DFT results

In4As3Sb in Pmm2, No. 25; PET-OMat-S (machine-learned potential); Debye temperature from elastic constants 217.8 K
Pb4C3Ge in P3m1, No. 156; rVV10; crystal density 8.513 g/cc; average nearest-neighbor distance ⟨dNN⟩ 2.404 Å; unit-cell parameter a 3.932 Å; average distance from the Pb site to the atoms in its nearest-neighbour shell 2.376 Å
rhombohedral LaOF; BLYP; cell volume per atom 16.7 Å^3/atom [expt.: volume 15.96 Å³/atom (diffraction)]
ZrHfNi4Si4 in Cmmm, No. 65; r²SCAN; density of states within about 0.2 eV of the Fermi energy 0.497 states/eV per atom